Computed values

crystal, symmetry, system, method, remark, result, experiment
rhombohedral AsSi, #160, -, r²SCAN+rVV10, -, elastic shear modulus 27 GPa; Young's modulus E 66 GPa, -
orthorhombic As2Be3SiTe2, #51, -, r²SCAN+rVV10, -, volume per atom 21 Å³/atom, -
rhombohedral BMoO3, #167, temperature: 300, Boltzmann equation in the hybrid HSE06, without scattering by spins, "direction-averaged lattice thermal conductivity κ_lat at 300 K from the HSE06 phonon BTE 36.16 W/(m·K); smallest principal value of the HSE06 BTE lattice thermal conductivity tensor at 300 K 33.37 W/(m·K); lattice thermal conductivity anisotropy ratio κ_max/κ_min at 300 K (BTE, HSE06) 1.13", -
Sn5TeS4, Pnma, (210) surface, r²SCAN, -, surface energy γ 0.2 J m⁻², -
ScIr3B, Pm-3m, -, r²SCAN+rVV10, -, volume per atom 14 Å³/atom, volume 12.79 Å³/atom (diffraction)
hexagonal B5BeSc3, #189, -, r²SCAN, -, net magnetic moment μ 0.0 μB per atom, -
monoclinic LiNi4O5, #12, -, r²SCAN, -, volume per atom 9 Å³/atom, -
Pb4Hf3TiO12, R3, -, r²SCAN, -, volume per atom 14 Å³/atom, -
triclinic Al6Mg5O14, #2, -, DD-RSH-CAM, -, calculated bandgap 7.7 eV, -
rhombohedral BaLi2Sc2Te6Y2, #166, -, r²SCAN, -, width of the hyperbolic energy window 0.43 eV; metric chroma (C*) 20; CIE L* 40; a* 13; b* -15; lowest principal plasma energy 0.59 eV, -
Sc2AlB6, P6/mmm, -, r²SCAN, -, elastic shear modulus 180 GPa; Young's modulus E 415 GPa, -
triclinic F6GeHg, #2, -, r²SCAN, -, incompressibility 56 GPa, -
VW, Cmmm, (151) surface, PBEsol, -, work function Φ 4.6 eV, -
Cu2BeO3, Pmmn, -, "harmonic phonons (r²SCAN+U+rVV10, with PBEsol+U's Born charges)", -, "lowest optical phonon frequency at Γ from r2SCAN+U (negative if imaginary) 112 cm^-1; max. phonon frequency at q = 0 (r2SCAN+U, without NAC) 936 cm^-1; min ω_ph(q) over cell-doubling q (r2SCAN+U, < 0 if imaginary) 26 cm^-1; largest imaginary phonon frequency (r2SCAN+U, reported as negative, 0 if none) 0 cm^-1; highest lattice vibrational frequency from r2SCAN with a Hubbard U correction 943 cm^-1; centroid of the r2SCAN+U phonon DOS 397 cm^-1", -
SrCa6Pd3O12, P2/c, -, r²SCAN, -, calculated bandgap 1.7 eV, -
hexagonal CuSi3Y2, #187, -, r²SCAN, -, elastic shear modulus 51 GPa; Young's modulus E 131 GPa, -